Computed values

1. PbSb2O6-type CaO₆Sb₂: DFT-r2SCAN mean atomic volume 13 Å^3/atom [observed: volume 13.27 Å³/atom (294 K, diffraction)]
2. GeSn (88.9% Sn) [Fd-3m], chemically disordered alloy: DFT-r2SCAN mean atomic volume 34 Å^3/atom
3. Ca₃.₅Sr₀.₅IrO₆ [R-3c], chemically disordered alloy: DFT-r2SCAN mean atomic volume 13 Å^3/atom
4. Ti₂Al₀.₇₅Ga₀.₂₅C [P6₃/mmc], chemically disordered alloy: DFT-r2SCAN mean atomic volume 14 Å^3/atom
5. Mo₀.₇₅Zr₀.₂₅Se₂ [R3m], chemically disordered alloy: r2SCAN+rVV10 mean atomic volume 22 Å^3/atom
6. AlC₂Ta₃ MAX phase: DFT-r2SCAN mean atomic volume 13 Å^3/atom [observed: volume 13.18 Å³/atom (293 K, diffraction)]
7. NbSiAs [P4/nmm]: DFT-r2SCAN mean atomic volume 16 Å^3/atom [observed: volume 16.04 Å³/atom (diffraction)]
8. Fe₀.₅V₀.₅Pd₃ [Pm-3m], chemically disordered alloy: DFT-r2SCAN mean atomic volume 14 Å^3/atom
9. ZnAs2 [P43212]: DFT-r2SCAN mean atomic volume 23 Å^3/atom [observed: ZnAs2 (P21/c): volume 23.29 Å³/atom (diffraction)]
10. BaP₂ [P2₁/c]: r2SCAN+rVV10 mean atomic volume 27 Å^3/atom
11. Ag₂BaCuO₈V₂ [P-1]: DFT-r2SCAN mean atomic volume 14 Å^3/atom
12. NbO₁₂Ti₅ [C2/m]: r2SCAN+U mean atomic volume 11 Å^3/atom
13. barium tetragermanate-type BaO₉Si₄ [P321]: DFT-r2SCAN mean atomic volume 12 Å^3/atom
14. Zn0.943Ge0.057Te [F-43m], random alloy: r2SCAN+rVV10 mean atomic volume 29 Å^3/atom
15. ScGe0.233Si0.767 [Cmcm], random alloy: DFT-r2SCAN mean atomic volume 18 Å^3/atom
16. (In₀.₃₇₅Ga₀.₆₂₅)₂O₃ [R-3c], chemically disordered alloy: DFT-r2SCAN mean atomic volume 11 Å^3/atom